yttrium tantalate (space group P2$_1$), under +1.12% shear between [001] and [010]
functional: PBE0@PBE
computed minimum vertical band gap: 5.938 eV
lab value: unstrained YTaO4 (C2/c): optical gap 5.0 eV (single crystal, absorption edge from Tauc plots of polarized transmittance)

BaCaZr2O6 (space group Pmm2)
functional: DFT-PBEsol
computed minimum vertical band gap: 3.364 eV

Sn2GeSi7 (space group Cm), +1% biaxial strain in the (010) plane
functional: DFT-PBE
computed minimum vertical band gap: 0.506 eV

ZrMoS4 (space group P-6m2), +1.5% uniaxial strain along [11-20], other dimensions held
functional: GFN1-xTB (tight binding)
computed minimum vertical band gap: 0.788 eV

S$_2$SeZn$_3$ (space group Imm2)
functional: HSEsol
computed minimum vertical band gap: 2.864 eV

Mg2CdZnO4 (space group Pm), +1% biaxial strain in the (001) plane
functional: PBE0@PBE
computed minimum vertical band gap: 3.496 eV

Hf2ZrS2Se4, sheet, -1% biaxial strain in its plane
functional: HSE06@PBE
computed minimum vertical band gap: 1.533 eV

Ca$_2$CdGeO$_5$ (space group Pmm2), under +3% shear between [100] and [001]
functional: DFT (LDA)
computed minimum vertical band gap: 1.856 eV

ScAs (space group F-43m)
functional: B3LYP
computed minimum vertical band gap: 2.865 eV

GaN$_6$Sc$_5$ (space group P$\bar{6}$m2)
functional: GW (G0W0 from PBEsol)
computed minimum vertical band gap: 2.383 eV

AlInO3 (space group R32)
functional: BLYP
computed minimum vertical band gap: 2.918 eV

Mg$_2$STe$_4$Zn$_3$ (space group Cm)
functional: DFT-PBE
computed minimum vertical band gap: 1.490 eV